DFT results

1. bixbyite In₂O₃ [Ia3̄]: DFT-PBE length of lattice vector a 10.288 angstrom [measured: a = 10.14 Å (cubic)]
2. Fe2B2O5 [P-1]: BEEF-vdW (remark: in its own antiferromagnetic order) magnetic moment per atom 0.0 μB/atom
3. orthorhombic FeSe₂: r2SCAN+D4 heat of formation -0.3 eV per atom [measured: formation enthalpy -0.3755 eV/atom (powder, 298.15 K, assessed thermochemical data)]
4. NaCl-type BaS: BEEF-vdW incompressibility 40 GPa [measured: bulk modulus 55.6 GPa]
5. eitelite C₂MgNa₂O₆: PBE0 calculated band gap E_g 7.4 eV
6. ScF3 [Pm-3m]: rev-vdW-DF2 length of lattice vector a 4.043 angstrom [measured: a = 4.014 Å (295 K, powder X-ray diffraction)]
7. P₂S₈Zn₃ [P4̄n2], on the r2SCAN structure: r2SCANh calculated band gap E_g 3.4 eV [measured: band gap 3.12 eV (optical)]
8. RbTi2(PO4)3 [R-3c]: DFT-r2SCAN heat of formation -2.8 eV per atom
9. fcc Sr: BEEF-vdW longitudinal sound velocity 2.61 km/s, transverse acoustic velocity 1.50 km/s, Debye temperature T_D 123 K [measured: longitudinal speed of sound 2780 m/s, or 2.78 km/s (293 K), transverse speed of sound 1.45 km/s, Debye temperature 147 K (low temperature)]
10. AgIn₃K₂Se₆ [C2/c]: DFT-HSE06 calculated band gap E_g 2.1 eV
11. chalcopyrite GeP₂Zn: r2SCAN0 incompressibility 90 GPa [measured: bulk modulus 79 GPa (energy-dispersive x-ray diffraction in a diamond anvil cell)]
12. pyrite FeS₂ [Pa3̄]: optB88-vdW length of lattice vector a 5.432 angstrom [measured: a = 5.418 Å (pyrite)]
13. AuLa [Pnma]: r2SCAN+rVV10 length of lattice vector a 7.590 angstrom, lattice constant b 4.841 angstrom, lattice constant c 5.905 angstrom [measured: a = 7.605 Å (single crystal, 295 K, single-crystal X-ray diffraction, on the paper's own axes)]
14. B₂H₄O₄ [P2₁/c]: DFT-HSE06 calculated min. direct gap 6.44 eV
15. Mo₂Zr Laves phase: PBE+D3 length of lattice vector a 7.536 angstrom [measured: a = 7.596 Å (C15)]
16. cubic F₂Sr, on the r2SCAN structure: DFT-HSE06 calculated min. direct gap 9.12 eV